| compound | symmetry | system | theory | remark | highest zone-center phonon [cm⁻¹] | experimental value |
|---|---|---|---|---|---|---|
| rhombohedral AgAlCu5Sn | R3m | - | PET-OMat-S (machine-learned potential) | without LO-TO splitting | 304 | - |
| trigonal Al3AsP2 | P3m1 | uniaxially strained by -3.6% along [0001] | DFT-PBE | without LO-TO splitting | 445 | - |
| trigonal GaN3Sc2 | P-3m1 | - | SevenNet-l3i5 (machine-learned potential) | without LO-TO splitting | 659 | - |
| orthorhombic Ge2O6SiZr | Pmm2 | - | SevenNet-0 (machine-learned potential) | without LO-TO splitting | 1001 | - |
| monoclinic Co4NbSi4Zr | C2/m | - | MACE-MPA-0 (machine-learned potential) | without LO-TO splitting | 481 | - |
| LaZrGa2Pb2 | Amm2 | - | PET-OMat-S (machine-learned potential) | without LO-TO splitting | 183 | - |
| trigonal CMg2OSr | P3m1 | under biaxial strain of -2.4% in the (10-10) plane, other dimensions fixed | DFT-PBEsol | without LO-TO splitting | 524 | - |
| Ga | Cmce | -0.8% uniaxial strain along [010] | MACE-MPA-0 (machine-learned potential) | without LO-TO splitting | 198 | unstrained Ga (Cmce): highest zone-centre phonon 246 cm⁻¹ (Raman scattering) |